Simulation summary

Compound; Space group; System; Theory; Remark; Result; lab value
(10-10) MgLaRu surface; P-62m, #189; d_slab = 18.8 Å; HSE06; -; workfunction 2.77 eV; -
V4MnMo3; Im-3m; -; r²SCAN; -; calculated band gap Eg 0.00 eV; -
Sn2Mo2S5Se3; Cm; sheet, 2 layers; HISS; -; calculated band gap Eg 0.84 eV; -
Pd5AuCu2; I4/mmm, #139; neutral missing Au atom (VAu), pure-element reservoirs, 32-atom supercell; HSE06; doubtful: it includes the strain energy of another functional's geometry; formation energy E_f 1.31 eV; -
(11-20) rhombohedral LaNiO3 surface; -; d_slab = 5.4 Å; PBEsol+DMFT; -; calculated band gap Eg 0.32 eV; bulk LaNiO3 (R-3c): band gap 0 eV (a metal, no gap)
nickel perrhenate; P-3m1, #164; 2D form, 1-layer; rVV10; -; net magnetic moment μ 0.18 Bohr magnetons per atom; -
NbWMo2C2; P2_1, #4; -; GGA-PBEsol; -; heat of formation -0.30 eV per atom; -
LaSi; -; (001) film, about 12 Å thick, with Zr for the outermost La; r²SCAN; -; workfunction 3.91 eV; -